DFT results

Q: What does PBEsol+U give for layered Li2MnO3 [C2/m]?
A: The max. atomic spin moment ms is 2.832 μB.
When it is measured, the ordered moment is 2.345 μB (for Mn, 6 K, neutron powder diffraction).

Q: What does DFT-LDA give for MgSiO3 [C2/m]?
A: The calculated band-gap energy is 4.69 eV.
When MgSiO3 (enstatite, Pbca) is measured, the band gap is 8.8 eV (300 K, normal-incidence specular reflectance).

Q: What does GGA-PBE give for a sheet of Sb₈Te₃S₉ (remark: doubtful)?
A: The conduction band minimum below the vacuum level is 4.39 eV.

Q: What does DFT-LDA give for Sc3GaO6 [R3] (remark: doubtful: it includes the strain energy of another functional's geometry)?
A: The formation energy referenced to the R3̄c phases of Sc₂O₃ and Ga₂O₃ is 24.21 meV/atom.

Task: estimate the GGA-PBEsol result for a sheet of GaSe.
Answer: lattice constant a 3.746 angstrom, b-axis length 6.479 angstrom, nearest-neighbor distance averaged over all atoms 2.445 angstrom, thickness between the outermost atoms 4.776 angstrom and mean separation ⟨d⟩ between gallium and its 4 closest neighbors 2.452 angstrom

Q: What does GGA-PBEsol give for the CuAuSn (001) surface [I4/mmm, No. 139] (t_film = 12.8 Å)?
A: The nearest-neighbor distance averaged over all atoms is 2.703 angstrom, the slab thickness between the outermost nuclei is 10.47 angstrom and the shortest interatomic distance is 2.641 angstrom.

Q: What does DFT-LDA give for the CdHgSSe (112̄0) surface [P3m1, No. 156] (t_film = 6.3 Å)?
A: The valence band maximum below the vacuum level is 5.93 eV.

Task: estimate the DFT-LDA result for a sheet of PbSe [Cmcm, No. 63] (layer count 1).
Answer: cleaving energy 0.38 J m⁻²

Task: estimate the RPBE result for a sheet of WS₂ [P6₃/mmc, No. 194] (5-layer stack).
Answer: valence band maximum below the vacuum level 4.86 eV
Experiment gives WS2 (R3m) an ionisation energy of 5.74 eV (film, 1 layer).

Q: What does GGA-PBEsol give for the Sc₄InN₅ (100) surface [C2/m, No. 12] (t_film = 9.2 Å)?
A: The work function φ is 3.52 eV.

Task: estimate the HSE result for the Zn₅S₃Se₂ (112̄0) surface [R3m, No. 160] (t_film = 7.6 Å).
Answer: calculated Eg (direct) 3.582 eV

Q: What does HSE06@PBE give for the 3C-SiC (110) surface [F4̄3m, No. 216] (slab thickness 9.3 Å, H-passivated)?
A: The valence band maximum below the vacuum level is 5.71 eV.

Q: What does GGA-PBEsol give for Al_{Sn} in SiSn [R3̄m, No. 166] (x_Al = 7.14%) (remark: doubtful)?
A: The density of states within about 0.4 eV of the Fermi energy is 0.256 states/eV per atom.

Task: estimate the PBE0@PBE result for a sheet of O₃I [P1̄, No. 2] (2-layer stack).
Answer: calculated Eg (direct) 4.061 eV

Q: What does r²SCAN give for the wurtzite CdO (101̄0) surface [P6₃mc, No. 186] (t_film = 6.2 Å)?
A: The conduction band minimum below the vacuum level is 5.12 eV.

Q: What does GGA-PBEsol give for the (11-20) surface of GeBiTe2 [R-3m] (6.2 Å film)?
A: The work function φ is 4.52 eV.

Task: estimate the r²SCAN result for the gamma-MoC (112̄0) surface (t_film = 10.2 Å).
Answer: work function φ 4.21 eV
As measured, MoC (phase not stated) has a work function of 3.8 eV.

Task: estimate the GGA-PBEsol result for the (100) surface of KAgSb2S4 [C2] (17.1 Å film).
Answer: γ_surf 0.04 J m⁻²

Q: What does GGA-PBEsol give for the CaMn₂Ge₂ (100) surface [I4/mmm, No. 139] (t_film = 3.9 Å)?
A: The total magnetic moment per atom is 1.25 μB/atom.

Q: What does HSE06@PBE give for the Ga₅P₂As₃ (100) surface [Imm2, No. 44] (t_film = 7.9 Å)?
A: The conduction band minimum below the vacuum level is 3.80 eV.

Task: estimate the DFT-LDA result for Ta [Im3̄m, No. 229].
Answer: density of states within about 0.2 eV of the Fermi energy 1.323 states/eV per atom and mean Fermi speed 6.103 10⁵ m/s

Q: What does PET-MAD-S 1.6 (machine-learned potential) give for AlInPSb [Cm, No. 8]?
A: The atomic volume is 27.2 Å³/atom.

Task: estimate the MACE-MPA-0 (machine-learned potential) result for the YSc₂N₃ (101̄0) surface [P3̄m1, No. 164] (t_film = 8.5 Å).
Answer: γ_surf 2.39 J m⁻²

Q: What does GGA-PBEsol give for the InGaAlAs₃ (100) surface [Imm2, No. 44] (t_film = 8.2 Å)?
A: The conduction band minimum below the vacuum level is 4.10 eV.